Simulation summary

Ru2GdGeSi (I4mm, #107) by SevenNet-0 (machine-learned potential) -> average volume per atom 17.7 Å³/atom
HfO2 (Pa-3, #205) by PET-OMAD-S (machine-learned potential) -> average volume per atom 11.2 Å³/atom; vs observed: HfO2 (P21/c): volume = 11.53 Å³/atom (diffraction)